First-principles data

| Crystal | Symmetry | Case | experiment | Method | Remark | Result |
|---|---|---|---|---|---|---|
| La1 Ni2 Si2 | - | (100)-cut slab, ~8 Å thick, indexed on the ordered crystal's axes | - | RPBE | - | calculated E_g 0.0 eV |
| S2 Sn1 | - | neutral sulfur vacancy in a sheet, 36-atom host supercell | - | PBE+D3 | doubtful | EA 5.4 eV |
| Ba1 Pt2 Sb6 Sr1 | C2 | neutral platinum vacancy (site 1 of 2), 30-atom host supercell | - | GGA-PBE | - | average outward displacement of the defect's nearest neighbors 0.004 angstrom; largest host-atom relaxation distance 0.186 angstrom |
| orthorhombic PtGe | - | (100) face, thickness t = 8.6 Å | bulk PtGe (B31, Pnma): band gap 0 eV (a metal, no gap) | GGA-PBE | - | calculated E_g 0.0 eV |
| magnesite (MgCO₃) | R-3c | neutral magnesium vacancy, 40-atom host supercell | - | PW91 | - | M_tot per cell 2 μ_B; highest spin moment of any atom 0.159 μ_B |
| ordered In₀.₅Ga₀.₅S | P-3m1 | 2D sheet, 3-layer-thick film | - | PBE+D3(BJ) | - | hole effective mass (harmonic mean over directions) 3.737 m₀ |
| cuprite Cu₂O | - | - | volume 12.96 Å³/atom (diffraction) | r²SCAN | - | average volume per atom 13 Å³/atom |
| Ge3 Pb1 Se4 | I4/mmm | - | - | DFT-LDA | - | calculated E_g 0.0 eV |
| ordered La₂S₁.₅Te₁.₅ | Cm | - | - | PBE+D3(BJ) | - | unit cell dimension a 7.631 angstrom; lattice parameter b 4.405 angstrom; lattice constant c 19.38 angstrom |
| Ca1 O6 Sr1 Ti2 | Cmcm | iron on the titanium site, Fe doping level: 12.5% | - | GGA-PBEsol | - | M_tot per cell 2 μ_B; highest spin moment of any atom 1.654 μ_B |
| 1T-HfSe2 | P-3m1 | sheet, 3 layers | bulk HfSe2 (P-3m1): band gap 1.24 eV (300 K, transmittance and thermoreflectance) | PBE0@PBE | - | calculated E_g 1.8 eV |
| Mo2 Ta2 W1 | Fmmm | (010) face, thickness t = 9.1 Å | - | PET-OMAD-S (machine-learned potential) | - | surface formation energy 2.9 J m-2 |
| Ag1 Au1 Cu2 Sn2 | I4mm | (100) face, thickness t = 6.2 Å | - | GGA-PBEsol | - | electron work function 4.5 eV |
| Au2 Lu1 Pt2 Zr1 | Cm | - | - | GGA-PBE | - | mean interatomic distance between gold and its 10 nearest neighbouring atoms 2.950 angstrom; mean interatomic distance between platinum and its 10 nearest neighbouring atoms 2.934 angstrom |
| ordered GaP₀.₅As₀.₅ | P3m1 | (11-20) face, thickness t = 7.8 Å | GaP0.5As0.5 (alloy, F-43m): smallest direct gap 2.04 eV (polycrystal, 1e+17 carriers per cm³, 300 K, electroreflectance) | PBE0@PBE | - | calculated smallest direct gap 3.122 eV |
| Al1 In1 P1 Sb1 | R3m | (11-20) face, thickness t = 8.5 Å | - | r²SCAN | - | calculated E_g 1.4 eV |